Cs$_{2}$HgO$_{2}$ in I4/mmm, tetragonal
functional: DFT-r2SCAN
remark: without LO-TO splitting
highest optical phonon frequency at Γ: 611 cm-1

O$_{8}$RbScW$_{2}$ in P$\bar{3}$m1, trigonal
functional: DFT-HSE06
remark: without LO-TO splitting
highest optical phonon frequency at Γ: 1036 cm-1

O$_{3}$SnSr in Imma, orthorhombic
functional: DFT-r2SCAN
remark: without LO-TO splitting
highest optical phonon frequency at Γ: 764 cm-1

Na$_{2}$Sb$_{2}$Th in P$\bar{3}$m1, trigonal
functional: DFT-r2SCAN
remark: without LO-TO splitting
highest optical phonon frequency at Γ: 177 cm-1

MgO$_{3}$Si in Pbcn, orthorhombic
functional: DFT-r2SCAN
remark: without LO-TO splitting
highest optical phonon frequency at Γ: 1158 cm-1
experiment: MgO3Si (R-3): highest zone-centre phonon = 802 cm⁻¹ (powder, 293 K, Raman spectroscopy)

AlF$_{3}$ in I4$_{1}$32, cubic
functional: r²SCAN+rVV10
remark: without LO-TO splitting
highest optical phonon frequency at Γ: 679 cm-1

O$_{5}$V$_{2}$ in P4/n, tetragonal
functional: r²SCAN+rVV10
remark: without LO-TO splitting
highest optical phonon frequency at Γ: 1019 cm-1
experiment: O5V2 (layered O5V2 (PDF 41-1426), Pmmn): highest zone-centre phonon = 996 cm⁻¹ (powder, operando Raman spectroscopy)

Zr3O4F4 in P-6
functional: DFT-r2SCAN
remark: without LO-TO splitting
highest optical phonon frequency at Γ: 810 cm-1

Li4BN2(N3) in C2/m
functional: DFT-r2SCAN
remark: without LO-TO splitting
highest optical phonon frequency at Γ: 2166 cm-1

CsF$_{5}$Hf in Cmm2, orthorhombic
functional: DFT-r2SCAN
remark: without LO-TO splitting
highest optical phonon frequency at Γ: 597 cm-1

sinhalite (AlBMgO$_{4}$)
functional: DFT-HSE06
remark: without LO-TO splitting
highest optical phonon frequency at Γ: 1102 cm-1

Cl$_{2}$Hg in Pnma, orthorhombic
functional: r²SCAN+rVV10
remark: without LO-TO splitting
highest optical phonon frequency at Γ: 373 cm-1

Ga$_{4}$P$_{2}$SSi in I$\bar{4}$, tetragonal
functional: DFT-r2SCAN
remark: without LO-TO splitting
highest optical phonon frequency at Γ: 414 cm-1

HIOZn in Cc, monoclinic
functional: r²SCAN+rVV10
remark: without LO-TO splitting
highest optical phonon frequency at Γ: 3677 cm-1

Cs₂LiAlCl₆ in Fm-3m, #225
functional: DFT-PBEsol
remark: without LO-TO splitting
highest optical phonon frequency at Γ: 337 cm-1

3R β-CCuNS in R3m, rhombohedral
functional: r²SCAN+rVV10
remark: without LO-TO splitting
highest optical phonon frequency at Γ: 2197 cm-1
experiment: highest zone-centre phonon = 2173 cm⁻¹ (3-layer polytype, powder, Raman)

B$_{5}$NaO$_{9}$Sr in P1, triclinic
functional: r²SCAN+rVV10
remark: without LO-TO splitting
highest optical phonon frequency at Γ: 1455 cm-1

Na$_{2}$Al$_{2}$Si$_{3}$O$_{10}$·2H$_{2}$O in Fdd2, orthorhombic
functional: DFT-r2SCAN
remark: without LO-TO splitting
highest optical phonon frequency at Γ: 3705 cm-1

hexagonal SeZn
functional: DFT-r2SCAN
remark: without LO-TO splitting
highest optical phonon frequency at Γ: 213 cm-1
experiment: SeZn (zincblende, F-43m): highest zone-centre phonon = 207 cm⁻¹ (Raman scattering)

BaZnO2 in I-42d
functional: DFT-r2SCAN
remark: without LO-TO splitting
highest optical phonon frequency at Γ: 556 cm-1

O$_{6}$ReTa in R3, rhombohedral
functional: DFT-PBEsol
remark: without LO-TO splitting
highest optical phonon frequency at Γ: 1042 cm-1

Li$_{4}$O$_{4}$Ti in Cmcm, orthorhombic
functional: DFT-r2SCAN
remark: without LO-TO splitting
highest optical phonon frequency at Γ: 766 cm-1

F$_{8}$ISc$_{3}$ in P4/mmm, tetragonal
functional: DFT-r2SCAN
remark: without LO-TO splitting
highest optical phonon frequency at Γ: 619 cm-1

CaSnTe$_{2}$ in P4/mmm, tetragonal
functional: r²SCAN+rVV10
remark: without LO-TO splitting
highest optical phonon frequency at Γ: 171 cm-1